compound  symmetry  case  theory  remark  result  observed
stannic sulfide (SnS$_2$)  I$\bar{4}$2d  (110) facet, thickness t = 13.6 Å  DFT (PBEsol)  -  electron affinity 5.0 eV  SnS2 (P-3m1): electron affinity 4.16 eV (single crystal, 300 K, slight surface contamination, possible band bending, XPS and IPES)
YGe$_2$NbO$_8$  I$\bar{4}$  Si substituting for Ge (Si$_{Ge}$) (site 1 of 2), site fraction 1/4  DFT (PBEsol)  -  calculated widest gap near the Fermi level 2.719 eV; calculated gap between filled and empty levels 2.719 eV  -
K9Te3H2F  P-3m1  Sb substituting for Te (site 2 of 2), 1 in 6  DFT (PBEsol)  -  net spin moment of the cell 1 μB  -
Hf3CN2  P-3m1  (10-10) surface, 8.4 Å film  DFT (PBEsol)  -  density of states within about 0.2 eV of the Fermi level 0.343 states/eV per atom  -
Ti$_5$SnN$_6$  C2/m  neutral N vacancy (V$_{N}$) (next to 2 Sn and 4 Ti), 24 atoms per supercell  DFT (PBE)  -  mean outward shift of the defect site's first shell of neighbours -0.025 Å; largest shift of a host atom 0.186 Å  -
NbPS  Immm  (001) facet, thickness t = 6.0 Å  DFT (PBEsol)  -  mean distance to the nearest neighbour 2.420 Å; distance between the film's outermost nuclei 4.706 Å; shortest distance between two atoms 2.218 Å  -
ordered TaW$_{1.5}$Mo$_{0.5}$  Cmm2  (010) facet, thickness t = 6.8 Å  EAM (force field)  -  surface energy 2.3 J/m2  -
ordered GaAs$_{0.5}$P$_{0.5}$  Cm  (010) facet, thickness t = 5.9 Å  DFT (PBE)  doubtful: it includes the strain energy of another functional's geometry  surface energy 0.6 J/m2  -
B19 TiPd  Pmma  -  DFT (PBE)  -  lattice constant a 4.590 Å; lattice constant b 2.803 Å; lattice constant c 4.897 Å; density 8.133 g/cm³; mean distance to the nearest neighbour 2.741 Å; shortest distance between two atoms 2.741 Å  a = 4.55 Å (powder, X-ray diffraction, on the paper's own axes)
ordered Ge$_{0.2}$Si$_{0.8}$  C2/m  Ga substituting for Ge (Ga$_{Ge}$), site fraction 1/6  DFT (PBE)  -  lattice constant a 6.782 Å; lattice constant b 3.918 Å; lattice constant c 16.09 Å; mean distance from the doped site to its 4 nearest neighbours 2.419 Å; change in volume per atom 0.185 %  -
Ge$_3$C  P$\bar{6}$m2  (11$\bar{2}$0) facet, thickness t = 7.2 Å  DFT (PBEsol)  -  surface energy 0.1 J/m2  -
LiAlH4  P-43m  (110) surface, 5.7 Å film  HSE06 hybrid DFT  -  calculated band gap 5.8 eV  -